{"compound": "Gd3GaO", "space_group": "Pm-3m", "system": "(100) face", "method": "RPBE", "H adsorption energy (RPBE) [eV]": -0.94}
{"compound": "Y3Pd4Al7", "space_group": "C2/m", "system": "no spin", "method": "r²SCAN+rVV10", "computed energy gap [eV]": 0.0}
{"compound": "Hf3SnO8", "space_group": "P-1", "method": "HSE06", "computed energy gap [eV]": 5.0}
{"compound": "Nb5Mo5Si6", "space_group": "Cm", "method": "r2SCAN", "mean atomic volume [Å³/atom]": 15}
{"compound": "Ba3Ti2O7", "space_group": "Fmm2", "method": "an optimally tuned hybrid (PBE-based)", "tuned SR EXX fraction [%]": 21.0, "position variance ⟨r²⟩ − ⟨r⟩² of the tuning Wannier function [Å²]": 1.63}
{"compound": "Rh7In", "space_group": "Fm-3m", "method": "r2SCAN", "theoretical density [g/cm³]": 12.07, "energy relative to competing phases [meV per atom]": 31, "cohesion energy [eV per atom]": 5.14, "total density of states (TDOS) at EF [per eV per atom]": 0.92}
{"compound": "Hg2ZnSe3", "space_group": "Cc", "system": "O interstitial", "method": "r²SCAN+rVV10", "binding energy for single-O insertion [eV]": 0.14, "ΔV_rel(O_i) [Å^3]": 11.0, "difference in total cell magnetic moment (with minus without one interstitial O atom) [μ_B]": 0.00}
{"compound": "ThCu4Al8", "space_group": "I4/mmm", "method": "r²SCAN+rVV10", "B0 [GPa]": 117}
{"compound": "Y17BiIr6O36", "space_group": "P1", "system": "(120) surface", "method": "r2SCAN", "remark": "may be polar", "E_surf [J/m²]": 1.5}
{"compound": "CeNi2Zn", "space_group": "P63/mmc", "method": "r2SCAN", "theoretical density [g/cm³]": 8.67, "energy relative to competing phases [meV per atom]": 47, "cohesion energy [eV per atom]": 4.01, "total density of states (TDOS) at EF [per eV per atom]": 0.93}
{"compound": "Sr4V3O10", "space_group": "I4/mmm", "system": "u: 5.8, double counting: fixed, kelvin: 600", "method": "r²SCAN+DMFT at 600 K with U = 5.8 eV and a fixed double counting", "magnetic-ion contribution to the states at the poorer edge of the DMFT gap (0 if there is no gap or a wide band sets it) [%]": 0.00}
{"compound": "Lu3ScS6", "space_group": "R3", "method": "r2SCAN", "mean atomic volume [Å³/atom]": 23}
{"compound": "Hf8ON2", "space_group": "C2/m", "system": "(111) face", "method": "r²SCAN+rVV10", "E_surf [J/m²]": 2.5}
{"compound": "SrB2S4", "space_group": "R-3", "method": "r²SCAN+rVV10", "mean atomic volume [Å³/atom]": 22, "experiment": "volume 21.93 Å³/atom (diffraction)"}
{"compound": "Ba3La4O9", "space_group": "R3", "method": "HSE06", "remark": "without LO-TO splitting", "highest-frequency Γ mode without LO–TO splitting [cm-1]": 600}
{"compound": "Ag2AlBS4", "space_group": "I-4", "method": "HSE06", "formation energy per atom [eV per atom]": -0.6}
{"compound": "WNi3", "space_group": "Pmmn", "system": "(001) face", "method": "RPBE", "RPBE adsorption energy of CO [eV]": -1.606}
{"compound": "TlSr12Cu11Sc12Se36", "space_group": "Imm2", "method": "r2SCAN", "theoretical density [g/cm³]": 5.33, "energy relative to competing phases [meV per atom]": 45, "cohesion energy [eV per atom]": 4.51}
{"compound": "Cu2CrSe4", "space_group": "P-42m", "method": "r²SCAN+rVV10", "mean atomic volume [Å³/atom]": 22}
{"compound": "RbC4O3N2H4Cl", "space_group": "P21/c", "system": "face: (1 1 1)", "method": "r2SCAN", "average surface energy of the equilibrium crystal shape [J/m²]": 0.15, "area fraction of the dominant facet family in the Wulff shape [%]": 26, "flatness of the Wulff construction": 1.81, "elongation of the Wulff polyhedron": 1.07, "Wulff crystal sphericity": 0.86, "5 nm particle formation energy [eV per atom]": -0.782}
{"compound": "BaCaMoF7", "space_group": "P21/c", "method": "r²SCAN+U", "formation energy per atom [eV per atom]": -3.6}
{"compound": "Ag2HgGeTe4", "space_group": "I-42m", "method": "r²SCAN+rVV10", "rigidity modulus [GPa]": 13, "E [GPa]": 36}
{"compound": "chrysoberyl-type BeCr2O4", "method": "r2SCAN", "mean atomic volume [Å³/atom]": 9}
{"compound": "Dy6IrO12", "space_group": "R-3", "method": "r²SCAN+rVV10", "remark": "4f moments left out; the magnetic order is undecided", "maximum local moment m_max [μ_B]": 1.23, "μ_0M_s [T]": 0.14, "energy change from FM to the most stable non-FM ordering [meV per magnetic atom]": -3}